Simulation summary

Q: What does SevenNet-0 (machine-learned potential) give for Ge2N2O in Cc?
A: The energy of formation is -0.56 eV per atom.

Task: estimate the MACE-MPA-0 (machine-learned potential) result for Nb2AlLaO8 in Cm (remark: doubtful: it relaxed to a cell whose proportions differ from the given one's by over 8%).
Answer: energy of formation -2.94 eV per atom

Task: estimate the LDA result for a 2D form of 1T-Nb2CS2 (1 layer).
Answer: energy of formation -1.05 eV per atom

Task: estimate the RPBE result for PdCo3 in Pmm2 (remark: doubtful: it includes the strain energy of another functional's geometry).
Answer: energy of formation 0.15 eV per atom

Q: What does PBE give for B2 AlPt in Pm-3m (remark: doubtful: it includes the strain energy of another functional's geometry)?
A: The energy of formation is -0.90 eV per atom.
Experiment gives AlPt (P213) a formation enthalpy of -47.95 kcal/mol (298 K).

Task: estimate the LDA result for AlScN2 in Pna2_1 (remark: doubtful: it includes the strain energy of another functional's geometry).
Answer: energy of formation -2.04 eV per atom

Task: estimate the PBEsol result for BeCd2SSe2 in Imm2 (remark: doubtful: it includes the strain energy of another functional's geometry).
Answer: energy of formation -0.62 eV per atom

Q: What does LDA give for Cs2PtI6 in Fm-3m?
A: The energy of formation is -1.21 eV per atom.

Task: estimate the PET-OMAD-S+D3(BJ) (machine-learned potential) result for a sheet of W3S5Se in Cm (1 layer).
Answer: energy of formation -0.79 eV per atom

Q: What does PBEsol give for TiPdSi2 in Pmc21?
A: The energy of formation is -0.56 eV per atom.

Task: estimate the PBEsol result for HfTi3 in P4/mmm (remark: doubtful: it includes the strain energy of another functional's geometry).
Answer: energy of formation 0.09 eV per atom

Q: What does PBEsol give for AlGaB2N4 in Cm?
A: The energy of formation is -0.88 eV per atom.

Q: What does PBEsol give for VZrS8 in P422?
A: The energy of formation is -0.73 eV per atom.

Q: What does PBE give for Pb3Ba in R-3m (remark: doubtful: it includes the strain energy of another functional's geometry)?
A: The energy of formation is -0.35 eV per atom.
Measurements on Pb3Ba (R-3m) find a formation enthalpy of -176 kJ/mol, or -0.456 eV/atom.

Q: What does SCAN give for Al3YP3N in Cm (remark: doubtful: it includes the strain energy of another functional's geometry)?
A: The energy of formation is -1.04 eV per atom.

Q: What does PBE give for monoclinic CaC2-II (remark: doubtful: it includes the strain energy of another functional's geometry)?
A: The energy of formation is -0.07 eV per atom.
As measured, CaC2 (C11, I4/mmm) has a formation enthalpy of -59.8 kJ/mol (298 K).

Q: What does PBEsol give for ZnCd4SeS4 in Cm?
A: The energy of formation is -0.65 eV per atom.

Task: estimate the PBEsol result for BiSbSTe2 in Cm.
Answer: energy of formation -0.20 eV per atom

Q: What does PBE give for Sn2HfN4 in P2_1/m (remark: doubtful: it includes the strain energy of another functional's geometry)?
A: The energy of formation is -0.25 eV per atom.

Task: estimate the r2SCAN result for trigonal SbI3 (remark: doubtful: it includes the strain energy of another functional's geometry).
Answer: energy of formation -0.57 eV per atom
In experiments on it, the formation enthalpy is -100.4 kJ/mol (hexagonal, 298 K).

Q: What does MACE-MPA-0 (machine-learned potential) give for PdPtS4 in P2/m (remark: doubtful: it includes the strain energy of another functional's geometry)?
A: The energy of formation is -0.22 eV per atom.

Task: estimate the revPBE result for Ni2TiBe in P4/mmm (remark: doubtful: it includes the strain energy of another functional's geometry).
Answer: energy of formation -0.37 eV per atom

Q: What does PBEsol give for NaPt2Se3 in P63mc?
A: The energy of formation is -0.56 eV per atom.

Q: What does LDA give for a sheet of FeSe in P4/nmm (1 layer) (remark: doubtful: it includes the strain energy of another functional's geometry)?
A: The energy of formation is -0.29 eV per atom.

Q: What does optB88-vdW give for eta-AuSn4 in Ccce (remark: doubtful: it includes the strain energy of another functional's geometry)?
A: The energy of formation is -0.05 eV per atom.
Measurements on AuSn4 (Aea2) find a formation enthalpy of -39.5 kJ/mol, or -0.0819 eV per atom (by solution calorimetry).

Q: What does PBE give for SnGeSeTe in R3m (remark: doubtful: it includes the strain energy of another functional's geometry)?
A: The energy of formation is -0.25 eV per atom.

Q: What does PBE give for KRbTa2O6 in C2/m (remark: doubtful: it includes the strain energy of another functional's geometry)?
A: The energy of formation is -2.61 eV per atom.

Task: estimate the MACE-MPA-0 (machine-learned potential) result for AlCuAg in Imm2.
Answer: energy of formation -0.10 eV per atom

Q: What does SevenNet-l3i5 (machine-learned potential) give for Bi2SbAsSeTe5 in Pm (remark: doubtful: it includes the strain energy of another functional's geometry)?
A: The energy of formation is -0.15 eV per atom.

Task: estimate the MS2 result for ZnCd3Te4 in P-43m (remark: doubtful: it includes the strain energy of another functional's geometry).
Answer: energy of formation -0.38 eV per atom

Q: What does r2SCAN give for LiSbO3 in R-3?
A: The energy of formation is -1.90 eV per atom.

Task: estimate the PBE+D3(BJ) result for PbSnSr6O2 in Fm-3m.
Answer: energy of formation -1.69 eV per atom